DFT results

hcp Re (No. 194), at a pressure of 7.5 GPa
functional: rev-vdW-DF2
calculated band gap Eg: 0.0 eV
observed: Re (P63/mmc) at ambient pressure: band gap = 0 eV (a metal, no gap)

zincite (ZnO), (0001) biaxial strain, ε = -0.8%
functional: DFT-PBE
mean atomic volume: 12 A^3/atom
observed: unstrained ZnO (P63mc): volume = 11.90 Å³/atom (298 K, diffraction)

AlB2-type ZrB2 (P6/mmm), -2.4% biaxial strain in the (11-20) plane, other dimensions held
functional: DFT-PBE
calculated band gap Eg: 0.0 eV

rock-salt BaSe (Fm-3m)
functional: PBEsol+SOC
mh* (harmonic average over directions): 0.401 m_0

CaSn2Sb2 (No. 164)
functional: DFT-PBE
DOS within ~0.2 eV of EF: 0.531 states/eV per atom

VZrCSi (No. 123)
functional: MACE-MPA-0 (machine-learned potential)
ΔEf: -0.2 eV/atom

WVC2 (No. 115)
functional: DFT-PBE
mean atomic volume: 12 A^3/atom

Ir2P (No. 225)
functional: DFT-PBEsol
lattice constant a: 5.533 angstrom
ρ_calc: 16.29 g/cm3
mean nearest-neighbor separation: 2.396 angstrom
observed: a = 5.535 Å (antifluorite), density = 16.163 g/cm³ (x-ray)